First-principles data

With HSE06 hybrid DFT, we obtain for TaTiGe2 (P2/m) a theoretical energy band gap of 0.00 eV. With HSE06 hybrid DFT, we obtain for MnFeInGa (#47) (under biaxial strain of -3% in the (010) plane, other dimensions fixed) a theoretical energy band gap of 0.00 eV. Calculations on Cd2Zn3S3Se2 (#44) (under biaxial strain of +1% in the (010) plane) with HSE06 hybrid DFT yield a theoretical energy band gap of 2.18 eV. With HSE12, we obtain for RuCoAl (#63) (under biaxial strain of +0.8% in the (001) plane) a theoretical energy band gap of 0.00 eV. Calculations on ScBr2Cl (#1) with evGW@r²SCAN yield a theoretical energy band gap of 6.94 eV. With MN15-L, we obtain for BaIrRhO6 (#149) ([0001] axis strained uniaxially by +1%) a theoretical energy band gap of 0.00 eV. Calculations on Mo3Cu2 (#139) with HSE12s yield a theoretical energy band gap of 0.00 eV. Calculations on Co2B (#140) (at 8 gigapascals) with HSE12s (remark: doubtful: it relaxed to a cell whose proportions differ from the given one's by over 8%) yield a theoretical energy band gap of 0.00 eV. Experimentally, Co2B (I4/mcm) at ambient pressure has a band gap of 0 eV (a metal, no gap). With HISS, we obtain for antifluorite Mg2Ge (Fm-3m) a theoretical energy band gap of 0.68 eV. Measurements on Mg2Ge (Fm-3m) find a band gap of 0.57 eV (optical indirect gap). With PBEsol+D3, we obtain for MgCd3Zn2Se6 (#156) (under biaxial strain of +2.4% in the (11-20) plane, other dimensions fixed) a theoretical energy band gap of 0.54 eV. With HSE06 hybrid DFT, we obtain for La7Tl (#225) a theoretical energy band gap of 0.00 eV. With PBEsol+D3(BJ), we obtain for AgSb (#38) a theoretical energy band gap of 0.00 eV.